First-principles data

compound & space group & system & measured & functional & calculated band gap [eV] \\
\hline
CdI2-type SnSe$_{2}$ & - & - & band gap 1.23 eV (piezoreflectance and absorption) & B3PW91 & 1.3 \\
RbAlO$_{2}$ & Fd$\bar{3}$m & under biaxial strain of +3% in the (110) plane & - & DFT (PBE) & 3.0 \\